Computed values

compound & space group & case & functional & remark & result & measured \\
\hline
Zr3GeO8 & I-42m & neutral Zr vacancy (4-fold site), 24-atom cell & r2SCAN meta-GGA & - & M_tot per cell 4 Bohr magnetons; largest local spin magnetic moment μ_spin 0.691 Bohr magnetons & - \\
TiRuIr2O8 (titanium ruthenium iridium oxide) & Cmm2, No. 35 & neutral Ti-on-Ir antisite (site 2 of 2), 24-atom host supercell, chemical potentials taken from the elemental phases & PET-OMAD-S (machine-learned potential) & - & E_form -6.31 eV & - \\
Hg3PbS4 & Pm-3m & - & DFT (PBEsol) & doubtful: the cell and its end members may not have kept one structure & excess enthalpy over a mechanical mixture of Fm-3m PbS and Fm-3m HgS 16.77 meV atom⁻¹ & - \\
YIn2N3 (yttrium indium nitride) & P-3m1, No. 164 & neutral Y monovacancy, 24-atom host supercell, chemical potentials taken from the elemental phases & DFT (PBEsol) & - & E_form 8.33 eV & - \\
zinc-blende SiGe(110) & - & 21.8 Å film with H-terminated surfaces & r2SCAN meta-GGA & - & calculated electronic band gap 0.97 eV & Si0.5Ge0.5 (alloy, amorphous): optical gap = 1.43 eV (film, hydrogenated a-Si,Ge:H, about 50 at.% Ge, magnetron sputtered, Tauc plot) \\
2H-tantalum disulfide & - & two-dimensional crystal, 4-layer & rVV10 & - & work function Φ 6.09 eV & TaS2 (P63/mmc): work function = 5.6 eV \\
intermetallic CoCu(10-10) & P63/mmc, No. 194 & 4.3 Å thick film & DFT (PBE) & - & surface energy per unit area 1.72 J/m^2 & - \\
vacancy-ordered double perovskite rubidium hexabromotellurate & Fm-3m, No. 225 & Cs on the Rb site, site fraction 1/8 & DFT (PBE) & - & calculated largest eigenvalue gap in the neighborhood of the Fermi level 2.041 eV; calculated HOMO-LUMO gap 2.041 eV & undoped Rb2TeBr6 (Fm-3m): optical gap = 2.07 eV (powder, UV-visible absorption edge) \\